Compound & Symmetry & System & Functional & Result & experiment \\
\hline
GaAlSb2 & R3m & - & phonons at Γ and the response to a field (r2SCAN) & static relative permittivity supplied to AMSET 14.0; effective polar optical phonon energy 32 meV & - \\
TbAu2Si2 & I4/mmm, #139 & - & r2SCAN, from the optical spectrum & plasma frequency ω$_{p}$ of the free electrons 5.08 eV & - \\
Li-Tl compound Li$_{2}$Tl & Cmcm & - & r2SCAN meta-GGA & calculated density 6.37 g/cm³; formation energy ΔE$_{cp}$ relative to the most competing phases -9 meV atom⁻¹; crystal binding energy relative to isolated atoms 2.02 eV atom⁻¹; DOS at the Fermi level 0.27 per eV per atom & - \\
PbTm2S4 & Pnma, #62 & - & HSE06 hybrid DFT & calculated density 6.70 g/cm³; formation energy ΔE$_{cp}$ relative to the most competing phases -3 meV atom⁻¹ & - \\
C1 N3 Ti8 & Cmmm & - & r2SCAN meta-GGA & bulk modulus K 211 GPa & - \\
CrB-type VB & Cmcm & (111) surface & r2SCAN meta-GGA & workfunction 4.65 eV & - \\
Sc-Pt-In compound Sc$_{3}$Pt$_{2}$In$_{3}$ & P-62m & - & phonons alone in r2SCAN, at 300 K & electron mean free path λ at 300 K (r2SCAN) 5.5 nm & - \\
Bi1 N1 Sr4 Te1 (001) surface & I4mm & - & r2SCAN+rVV10 & surface energy 0.45 J/m² & - \\
Cs3VF8 & P63mc & - & r2SCAN+U & bulk modulus K 16 GPa & - \\
Al1 C1 N1 Si1 (11-20) surface & P3m1 & - & r2SCAN+rVV10 & IP 5.40 eV & - \\
Sc-Mg-Sn compound ScMg$_{2}$Sn & P4/mmm & - & r2SCAN+rVV10 & width of the spectral range with hyperbolic behavior 0.00 eV; chroma C* 2; color coordinate L* 77.2; CIELAB red–green component -1; yellowness (b*) -2; minimum ħω_p over polarizations 4.35 eV & - \\
S1 Sc1 Te1 & Cmcm & - & the bands' velocities (r2SCAN, with PBEsol's spin-orbit correction) & plasma energy ħω_p calculated with r2SCAN, including any SOC shift 3.59 eV & - \\
huntite-type YGa3(BO3)4 & R32 & - & r2SCAN meta-GGA & shear elastic modulus 70 GPa; Young's modulus (Y) 188 GPa & - \\
barium aluminum nitride (Ba$_{3}$Al$_{2}$N$_{4}$) & Pnna & - & HSE06 hybrid DFT & calculated bandgap energy 2.63 eV & - \\
B1 Li1 Se2 & I-42d & - & r2SCAN+rVV10 & bulk modulus K 60 GPa & - \\
sodium gold germanide (NaAuGe) & Pnma & - & r2SCAN meta-GGA & average volume per atom 20.2 Å³/atom & NaAuGe (Imm2): volume 20.09 Å³/atom (diffraction) \\